Calculated properties

## SrIrO3 (strontium iridium oxide) in Imma
LDA results
calculated E_gap: 0.00 eV
measured: SrIrO3 (Pnma): band gap 0 eV (a metal, no gap)

## Cu2CdHfS2Se2 in Fmm2
MS-PBEl results
remark: doubtful: it includes the strain energy of another functional's geometry
formation energy from the elements: -0.61 eV per atom

## La4TeSe3S2 in Pm
HSE06+D3(BJ) results
bulk modulus B: 36 GPa

## Mg2PbZnSe4 (magnesium lead zinc selenide) in I-42m
HSE06 results
min. optical phonon freq. at Γ (imag. as negative): 54.39 1/cm